crystal & symmetry & functional & remark & result & experiment \\
\hline
Sr4BiI5 & C2/m & DFT-HSE06 & - & calculated least direct gap 2.02 eV; calculated band gap with spin-orbit coupling 1.67 eV; calculated least direct gap with spin-orbit coupling 1.73 eV & - \\
Rb4Zr3Te16 & C2/c & r2SCAN+rVV10 & - & calculated least direct gap 1.14 eV; calculated band gap with spin-orbit coupling 1.09 eV & - \\
tetragonal CrSnF$_4$ & I4$_1$md & DFT-HSE06 & - & calculated least direct gap 3.52 eV; calculated band gap with spin-orbit coupling 3.47 eV & - \\
witherite (BaCO$_3$) & - & GW (G0W0@r2SCAN) & - & calculated least direct gap 7.77 eV; quasiparticle weight at valence top 0.80; quasiparticle weight at conduction bottom 0.86; calculated band gap with spin-orbit coupling 7.77 eV; calculated least direct gap with spin-orbit coupling 7.77 eV & - \\
Sr3ZnPtO6 & R-3c & GW (G0W0@r2SCAN) & - & calculated least direct gap 4.81 eV; quasiparticle weight at valence top 0.77; quasiparticle weight at conduction bottom 0.83; calculated band gap with spin-orbit coupling 4.60 eV; calculated least direct gap with spin-orbit coupling 4.62 eV & - \\
monoclinic C$_4$H$_4$O$_4$Pb & P2$_1$/c & DFT-HSE06 & - & calculated least direct gap 4.73 eV; calculated band gap with spin-orbit coupling 4.39 eV; calculated least direct gap with spin-orbit coupling 4.40 eV & - \\
triclinic CaMn$_2$(P$_2$O$_7$)$_2$ & P1 & r2SCAN+U & - & calculated least direct gap 1.72 eV & - \\
tetragonal La$_2$TiPdAs$_2$O$_2$ & P-4m2 & DFT-HSE06 & - & calculated least direct gap 0.82 eV; calculated band gap with spin-orbit coupling 0.60 eV & - \\
monoclinic Pb$_2$UO$_5$ & C2/c & DFT-r2SCAN & - & calculated least direct gap 1.86 eV; calculated band gap with spin-orbit coupling 1.62 eV & - \\
orthorhombic TaVO$_4$ & Cmmm & DFT-HSE06 & - & calculated least direct gap 2.91 eV; calculated band gap with spin-orbit coupling 2.20 eV & - \\
monoclinic MgCoBr$_4$ & C2/m & DFT-HSE06 & - & calculated least direct gap 3.69 eV & - \\
orthorhombic CsHgNpTe$_3$ & Cmcm & r2SCAN+rVV10 & - & calculated least direct gap 0.59 eV; calculated band gap with spin-orbit coupling 0.38 eV & - \\
monoclinic NiCoMnS$_3$ & P2$_1$/m & DFT-HSE06 & - & calculated least direct gap 0.98 eV & - \\
monoclinic Na$_2$TbTmSe$_4$ & P2/m & DFT-HSE06 & 4f levels left out & calculated least direct gap 2.62 eV & - \\
tetragonal YOF & - & DFT-HSE06 & - & calculated least direct gap 6.89 eV; calculated band gap with spin-orbit coupling 6.64 eV & YOF (R-3m): band gap = 7.2 eV (powder) \\
Ra2CeAmO6 & Fm-3m & DFT-HSE06 & - & calculated least direct gap 2.68 eV & - \\
monoclinic Mg$_7$Al$_{22}$O$_{40}$ & Cm & DFT-HSE06 & - & calculated least direct gap 5.60 eV; calculated band gap with spin-orbit coupling 5.60 eV & - \\
monoclinic Cs$_2$GeF$_4$ & P2$_1$/m & DFT-HSE06 & - & calculated least direct gap 5.90 eV; calculated band gap with spin-orbit coupling 5.84 eV & - \\
GeVO4 & I-4 & DFT-HSE06 & - & calculated least direct gap 2.88 eV & - \\
monoclinic NiAsF & P2$_1$ & DFT-r2SCAN & - & calculated least direct gap 0.48 eV & - \\
triclinic K$_2$AgPbF$_8$ & P-1 & DFT-HSE06 & - & calculated least direct gap 3.59 eV; calculated band gap with spin-orbit coupling 2.77 eV & - \\
rhombohedral Mg$_2$InTi$_3$S$_8$ & R-3m & DFT-HSE06 & - & calculated least direct gap 1.67 eV & - \\
SrCaCu2F8 & I-4 & DFT-HSE06 & - & calculated least direct gap 5.22 eV & - \\
monoclinic PbMgCd$_2$F$_8$ & P2/m & DFT-HSE06 & - & calculated least direct gap 5.33 eV; calculated band gap with spin-orbit coupling 4.72 eV; calculated least direct gap with spin-orbit coupling 5.14 eV & - \\